{"compound": "orthorhombic zirconium cobalt nickel germanide ZrCo5NiGe6", "space_group": "Cmm2, #35", "system": "+1% (010) biaxial strain", "method": "r2SCAN meta-GGA", "lattice parameter along the a axis [Å]": 5.138, "cell length b [Å]": 8.599, "cell parameter along the c axis [Å]": 7.811, "ρ [g/cm³]": 8.473, "mean nearest-neighbour (NN) spacing [Å]": 2.458, "shortest bond length from Ge to its first coordination sphere [Å]": 2.426}
{"compound": "trigonal BaMg2P2O8", "space_group": "P-3, #147", "method": "SevenNet-0 (machine-learned potential)", "C44 [GPa]": 21.58, "Poisson's ratio (Voigt–Reuss–Hill average)": 0.335, "longitudinal wave speed cL in a polycrystal [km/s]": 5.655, "polycrystalline shear wave velocity [km/s]": 2.818, "Debye temperature from elastic wave velocities [K]": 375.4}
{"compound": "hexagonal lanthanum oxysulphide", "method": "MACE-MPA-0 (machine-learned potential)", "remark": "without LO-TO splitting", "highest optical phonon frequency at Γ [cm-1]": 374}
{"compound": "K2SeF2Cl4", "space_group": "I4/mmm", "method": "DFT (PBEsol)", "cell volume per atom [Å³ per atom]": 23.6}
{"compound": "A-type gadolinium(III) oxide", "system": "+1.5% (10-10) biaxial strain", "method": "HSE06+BSE", "remark": "doubtful: the k-points may have missed a band edge, or a crossing of bands", "lowest optically allowed excitonic transition energy [eV]": 5.274, "BSE refractive index at 589 nm": 2.091, "experiment": "unstrained Gd2O3 (C, Ia-3): refractive index 1.977 (at 589 nm)"}
{"compound": "orthorhombic Au2HgGeS4", "space_group": "Pmn2_1, #31", "method": "MACE-MPA-0+D3(BJ) (machine-learned potential)", "Voigt–Reuss–Hill shear modulus [GPa]": 6.73, "VRH-averaged elastic modulus E [GPa]": 19.14, "Poisson's ratio (Voigt–Reuss–Hill average)": 0.421, "longitudinal wave speed cL in a polycrystal [km/s]": 2.587, "polycrystalline shear wave velocity [km/s]": 0.955, "Debye temperature from elastic wave velocities [K]": 114.6}
{"compound": "trigonal W-Nb compound W4Nb5", "space_group": "P-3m1, #164", "method": "PET-MAD-S 1.6 (machine-learned potential)", "Voigt–Reuss–Hill shear modulus [GPa]": 53.34, "VRH-averaged elastic modulus E [GPa]": 143.8, "C11 [GPa]": 231.2, "C12 [GPa]": 126.3, "C13 [GPa]": 119.9, "C33 [GPa]": 227.0}
{"compound": "rhombohedral Y-Pd-Au compound YPdAu4", "space_group": "R3m, #160", "method": "HISS", "electronic DOS in a window of about ±0.2 eV centered on the Fermi energy [states/eV per atom]": 0.412}
{"compound": "triclinic sodium tin tribromide", "space_group": "P1, #1", "system": "Cm-type order, 57% pairs of dissimilar atoms", "method": "r2SCAN+rVV10", "remark": "doubtful: it includes the strain energy of another functional's geometry", "energy relative to the Cmc21 ordering [meV/atom]": -1.501}
{"compound": "wurtzite InSb", "space_group": "P63mc", "method": "AM05", "cell volume per atom [Å³ per atom]": 35.4, "experiment": "InSb (F-43m): volume 33.98 Å³/atom (diffraction)"}
{"compound": "wurtzite cadmium(II) telluride", "space_group": "P6_3mc, #186", "system": "+1.2% shear deformation between [11-20] and [1-100]", "method": "HSE06 hybrid DFT", "calculated lowest direct bandgap [eV]": 1.517, "hole conductivity effective mass (directional harmonic mean) [m_e]": 0.239, "strain energy per atom [meV/atom]": 0.214, "shear stress [GPa]": 0.163, "experiment": "CdTe (P63mc): band gap 1.47 eV (film, UV-Vis absorption); unstrained CdTe (zincblende, F-43m): hole mass 0.75 m_e"}
{"compound": "tetragonal magnesium zinc oxide Mg2ZnO3", "space_group": "I4/mmm, #139", "system": "(100) in-plane biaxial strain of +1%, no out-of-plane cell relaxation", "method": "DFT (PBEsol)", "remark": "doubtful", "hole conductivity effective mass (directional harmonic mean) [m_e]": 0.844}
{"compound": "ludlockite PbFe4As10O22", "system": "-0.5% (001) biaxial strain", "method": "r2SCAN meta-GGA", "remark": "not the ground state", "largest on-site spin moment [μ_B]": 4.083}
{"compound": "hexagonal Ni-In-Bi compound Ni3In2Bi", "space_group": "P6/mmm, #191", "method": "DFT (PBEsol)", "electronic DOS in a window of about ±0.2 eV centered on the Fermi energy [states/eV per atom]": 0.693}
{"compound": "UMn2Ge2", "space_group": "I4/mmm", "system": "+2.4% biaxial strain in the (001) plane", "method": "DFT (PBEsol)", "lattice strain perpendicular to the (001) planes [%]": -2.485}
{"compound": "cubic Fe-Ir compound FeIr3", "space_group": "Pm-3m, #221", "system": "+1.5% (111) biaxial strain", "method": "DFT (PBEsol)", "ρ [g/cm³]": 19.18, "mean nearest-neighbour (NN) spacing [Å]": 2.665, "shortest bond length from Fe to its first coordination sphere [Å]": 2.665, "largest Fe–ligand distance in the first coordination shell [Å]": 2.705, "lattice strain perpendicular to the (111) planes [%]": -0.682, "experiment": "unstrained FeIr3 (chengdeite, Pm-3m): density 19.3 g/cm³ (X-ray density)"}